Calculated properties

Crystal  Space group  System  Method  Remark  Result  lab value
hexagonal MoTaN2  P-6m2  -  DFT (PBE)  -  cell volume per atom 10 Å3/atom  -
hexagonal La2O3  P-3m1  -  PET-OMat-S (machine-learned potential)  -  cell volume per atom 17 Å3/atom  La2O3 (Ia-3): volume = 18.62 Å³/atom (diffraction)
face-centered cubic Ir  -  +3% biaxial strain parallel to (001), zero out-of-plane strain  DFT (r2SCAN)  -  basal-plane ρλ 3.800 10⁻¹⁶ Ω m²; bulk resistivity × MFP, c direction 4.070 10⁻¹⁶ Ω m²; E_strain 63.93 meV per atom; mean in-plane stress σ_∥ (positive = tensile) 22.30 GPa  -
wurtzite GeC  P6_3mc  biaxially strained by -1% in the (0001) plane  DFT (PBEsol)  -  unit cell dimension a 3.196 angstrom; unit-cell parameter c 5.324 angstrom; volumetric mass density 5.968 g/cm^3; mean nearest-neighbour distance 1.965 angstrom; minimum first-shell distance around C 1.965 angstrom; longest C–neighbour distance in the first coordination sphere 1.987 angstrom  -
zinc-blende BP  F-43m  shear strain of +1.12% between the [110] and [001] directions  SevenNet-l3i5 (machine-learned potential)  -  E_strain 0.315 meV per atom; σ_shear 0.769 GPa  -
cubic TiBr2  Fm-3m  -  revPBE  -  net magnetic moment μ 0.7 Bohr magnetons per atom  -
TaTiC2  P4/mmm  -  DFT (PBEsol)  -  Debye temperature from elastic constants 720.4 K  -
alpha-Li2O  -  -  DFT (PBE)  -  aggregate compressional wave velocity V_P 9.211 km s⁻¹; S-wave velocity of the polycrystalline material 5.822 km s⁻¹; Debye temperature from elastic constants 943.7 K  -
B2 W0.5Mo0.5  -  -  AM05  -  cell volume per atom 16 Å3/atom  -
tetragonal Al2GaPN4  I-42m  with the lattice vectors of GaAl2BN4  DFT (r2SCAN)  -  electronic density of states near the Fermi level (within about 0.2 eV) 0.278 states/eV per atom  -
tetragonal Pb2AgLa  P4/nmm  -  DFT (PBEsol)  without LO-TO splitting  ω_max(Γ) 133 1/cm  -
zinc-blende Si0.5Ge0.5  -  -  GFN1-xTB (tight binding)  -  cell volume per atom 23 Å3/atom  -
Ca3SnN  Pm-3m  -  DFT (PBEsol)  -  mean free path of electrons at 300 K 4.335 nm  -
fluorite-type In2Au  -  biaxially strained by +3% in the (111) plane  RPBE  without LO-TO splitting  ω_max(Γ) 108 1/cm  -
9R Li  R-3m  shear strain of +1.12% between the [11-20] and [0001] directions  AM05  -  electronic density of states near the Fermi level (within about 0.2 eV) 0.502 states/eV per atom; average v_F 7.710 10⁵ m/s  -
defect chalcopyrite CdIn2Se4  I-4  -  DFT (PBEsol)  -  compression modulus 29 GPa  -